Computed values

ScInAlN3 (Cm), Cm order with 29% unlike pairs by DFT-LDA -> formation energy -1.33 eV/atom
tetragonal SnPt$_{2}$YP (P4/nmm) by DFT (PBE) -> formation energy -0.84 eV/atom
gamma-Si3N4 (Fd-3m) by DFT (PBE) -> calculated smallest direct gap 3.406 eV; vs observed: band gap 4.85 eV (powder, soft X-ray emission and absorption)
tetragonal In$_{3}$O$_{4}$Br (P4/mmm) by MACE-MPA-0 (machine-learned potential) -> formation energy -1.34 eV/atom
Mg3Cr6Pt5Cd (R3m) by DFT (PBE) -> net magnetic moment 0.03 μB/atom
cubic IrRu (Pm$\bar{3}$m) by DFT (PBE) -> volume 14.7 Å³/atom
rhombohedral TaAg$_{2}$AsO$_{6}$ (R$\bar{3}$) by DFT (PBE) -> mean electron effective mass 0.49 m_e
TiIrNi2Si8 (Cmmm) by DFT (PBEsol) -> volume 14.2 Å³/atom